DFT results

formula & space group & case & measured & method & remark & highest zone-center phonon frequency [cm⁻¹] \\
\hline
AsGaAlP$_3$ & Imm2 & - & - & PET-MAD-S 1.6 (machine-learned potential) & without LO-TO splitting & 412 \\
Ag$_3$Mg$_5$ & Amm2 & - & - & PET-OMat-S (machine-learned potential) & without LO-TO splitting & 257 \\
ordered Hf$_{0.5}$Ti$_{0.5}$N & P-6m2 & - & - & MACE-MPA-0 (machine-learned potential) & without LO-TO splitting & 597 \\
Ti$_3$Ag$_5$ & P4/mmm & - & - & PET-OMat-S (machine-learned potential) & without LO-TO splitting & 213 \\
Bi$_2$Se$_2$Te & - & free-standing 2D crystal, +2% biaxial strain in its plane & - & GGA-PBE & without LO-TO splitting & 156 \\
InGaAlAs$_3$ & Cm & - & - & GGA-PBEsol & without LO-TO splitting & 347 \\
Ru3Ni & P-6m2 & +1% biaxial strain in the (0001) plane & - & PET-OMat-S (machine-learned potential) & without LO-TO splitting & 271 \\
ordered In0.5Ga0.5AlO3 & R3 & - & - & GGA-PBE & without LO-TO splitting & 665 \\
Ta$_3$Co$_3$Ge$_2$Si & P-6 & - & - & PET-OMat-S (machine-learned potential) & without LO-TO splitting & 418 \\
wurtzite gallium mononitride & P6$_3$mc & +2.4% biaxial strain in the (10-10) plane & unstrained GaN (P63mc): highest zone-centre phonon 692 cm⁻¹ (300 K, inelastic x-ray scattering) & PET-OMAD-S+D3(BJ) (machine-learned potential) & without LO-TO splitting & 647 \\
NbCu & P-6m2 & - & - & MACE-MPA-0 (machine-learned potential) & without LO-TO splitting & 194 \\
AuScCl$_4$ & C2/m & at 1.5 GPa & - & PBE+D3(BJ) & without LO-TO splitting & 317 \\
SrIn2SbP & P63mc & - & - & GGA-PBE & without LO-TO splitting & 231 \\
cubic Laves phase lanthanum dialuminide & - & - & - & GGA-PBEsol & without LO-TO splitting & 329 \\
ScAlN2 & C2/m & -2% uniaxial strain along [001] & - & GGA-PBEsol & without LO-TO splitting & 727 \\
BiAlO$_3$ & P6$_3$/mmc & - & - & PET-OMat-S (machine-learned potential) & without LO-TO splitting & 802 \\
W2TiVO8 & Immm & - & - & PET-OMat-S (machine-learned potential) & not the ground state; doubtful: it relaxed to a cell whose proportions differ from the given one's by over 8%; without LO-TO splitting & 814 \\
half-Heusler ScPdSb & - & - & - & MACE-MPA-0 (machine-learned potential) & without LO-TO splitting & 200 \\
zinc-blende gallium bismide & F-43m & - & - & vdW-DF-C09 & without LO-TO splitting & 180 \\
antiperovskite Li3OF & Pm-3m & - & - & DFT-LDA & without LO-TO splitting & 813 \\
Mo$_3$Nb$_3$CN$_5$ & P4mm & - & - & PET-OMat-S (machine-learned potential) & without LO-TO splitting & 631 \\
B2 AlPd & Pm-3m & - & - & MEAM (force field) & without LO-TO splitting & 258 \\
Mg6CdZnSe8 & Cmmm & - & - & MACE-MPA-0 (machine-learned potential) & without LO-TO splitting & 281 \\
PbCdTe2 & P3m1 & - & - & DFT-LDA & without LO-TO splitting & 151 \\